Computed values

ordered Hf0.25Zr0.5Ti0.25Se2 [Amm2, #38] was studied in PBE, where its directional harmonic mean hole mass ⟨1/mh*⟩⁻¹ equals 0.273 m0.

Within PET-MAD-S 1.6 (machine-learned potential), CdHgSe2 [P-4m2] is found to have an elastic stiffness coefficient c44 of 20.65 GPa, a VRH Poisson's ratio of 0.367, a polycrystalline P-wave velocity of 3.129 km s⁻¹, a transverse acoustic velocity vT in polycrystalline form of 1.434 km s⁻¹ and a θD^el of 156.0 K.

aluminum sulfide (Al3S4) [Fd-3m, #227] was studied in PBEsol, where its atomic volume equals 17.8 Å³/atom.

YLaB8C4 [I4/mmm, #139] was studied in LDA, where its volumetric mass density equals 4.793 g/cc, its ⟨dNN⟩ equals 1.742 Å, its unit-cell edge length a equals 5.853 Å, its lattice parameter c equals 7.329 Å and its mean Y-site bond distance (CN = 24) equals 2.924 Å.

In experiments on VN (Fm-3m), the volume is 8.82 Å³/atom (293 K, diffraction). Within r2SCAN, WC-type VN [P-6m2] is found to have an atomic volume of 8.5 Å³/atom.

Within EAM (force field), iron palladium [Pm-3m, #221] (remark: not the ground state) is found to have a bulk modulus B of 170 GPa.

NbReS2Se2 [P3m1] was studied in LDA, where its net magnetization equals 0.02 Bohr magnetons per atom.

Within GW (G0W0 from LDA), tetragonal lead titanate (+2% biaxial strain in the (001) plane) is found to have a theoretical direct gap Eg,dir of 4.319 eV.

the Mn-Co-Ni compound Mn2CoNi [P2/m, #10] was studied in SevenNet-l3i5 (machine-learned potential), where its shear modulus (VRH average) equals 134.1 GPa, its modulus of elasticity (Hill average) equals 344.0 GPa, its VRH Poisson's ratio equals 0.282, its polycrystalline P-wave velocity equals 7.027 km s⁻¹, its transverse acoustic velocity vT in polycrystalline form equals 3.871 km s⁻¹ and its θD^el equals 585.6 K.

CoSc3BC3 [Cm, #8] (-1.5% uniaxial strain along [100]) was studied in LDA, where its atomic volume equals 10.8 Å³/atom.

Within rev-vdW-DF2, PbGeMo2Te6 [R3, #146] (+3% biaxial strain in the (0001) plane) is found to have a near-Fermi-level density of states (DOS, window half-width ≈ 0.2 eV) of 0.409 states/eV per atom, a degree of spin polarisation around EF of 72.76 %, a largest atomic spin magnetic moment of 1.913 Bohr magnetons, a total energy per atom referenced to zero strain of 11.26 meV per atom and an average in-plane stress (σxx + σyy)/2 (tensile > 0) of 2.135 GPa.

Ge2N2O [C2/m, #12] was studied in HSE06, where its theoretical direct gap Eg,dir equals 2.182 eV.

SnSi5 [P3m1] (+0.5% biaxial strain in the (0001) plane) was studied in PET-MAD-S 1.6 (machine-learned potential), where its frequency of the lowest Γ-point optical mode (negative values denote imaginary frequencies) equals 69.13 cm^-1.

Within r2SCAN, NaLi2F3 [P2/m] (remark: doubtful) is found to have a directional harmonic mean hole mass ⟨1/mh*⟩⁻¹ of 2.662 m0.

Within PBE, the Pt-In-Al compound PtInAl [F-43m, #216] (+2.4% biaxial strain in the (001) plane) is found to have a near-Fermi-level density of states (DOS, window half-width ≈ 0.2 eV) of 0.398 states/eV per atom, a Fermi velocity averaged over the Fermi surface of 10.48 10⁵ m/s, a total energy per atom referenced to zero strain of 8.791 meV per atom and an average in-plane stress (σxx + σyy)/2 (tensile > 0) of 2.944 GPa.

Experimentally, GdAgGe (P-62m) has a = 7.17, c = 4.241 Å (hexagonal ZrNiAl-type, single crystal, 300 K, powder XRD). Within PBEsol, gadolinium silver germanide (GdAgGe) [P-62m, #189] is found to have a unit-cell edge length a of 7.083 Å, a lattice parameter c of 4.212 Å, a volumetric mass density of 9.194 g/cc, a ⟨dNN⟩ of 2.797 Å, a min. Ag–1NN distance of 2.711 Å and a longest Ag–neighbour distance in the first coordination sphere of 3.327 Å.

A sheet of HfSSe (-1% biaxial strain in its plane) was studied in r2SCAN, where its CBM depth below vacuum equals 4.96 eV.

Experiment gives Ti (phase not stated) a bulk modulus of 109.5 GPa (80 K). titanium [Fm-3m, #225] was studied in PET-OMat-S (machine-learned potential), where its bulk modulus B equals 86 GPa.

Within PET-OMat-S (machine-learned potential), tungsten ruthenium silicide (W3Ru2Si10) [C2/m, #12] is found to have an E_form of -0.30 eV/atom.

As measured, unstrained BaGa2H2 (P-3m1) has a volume of 17.40 Å³/atom (diffraction). Within r²SCAN+rVV10, barium gallium hydride (BaGa2H2) [P-3m1, #164] (+3% uniaxial strain along [0001]) is found to have an atomic volume of 17.5 Å³/atom.

indium scandium oxide (InScO3) [C2/m, #12] was studied in PBEsol, where its theoretical direct gap Eg,dir equals 2.773 eV.

Within PET-OMat-S (machine-learned potential), Li2CdZnP2 [R3m] is found to have an atomic volume of 17.5 Å³/atom.

Within vdW-DF-cx, VZrSiGe [Pmm2, #25] (-2.4% biaxial strain in the (001) plane) is found to have a near-Fermi-level density of states (DOS, window half-width ≈ 0.2 eV) of 0.890 states/eV per atom, a total energy per atom referenced to zero strain of 13.76 meV per atom and an average in-plane stress (σxx + σyy)/2 (tensile > 0) of -5.798 GPa.

AlB3N4 [Pmm2, #25] (at 4.5 GPa) was studied in B3PW91, where its theoretical direct gap Eg,dir equals 4.511 eV.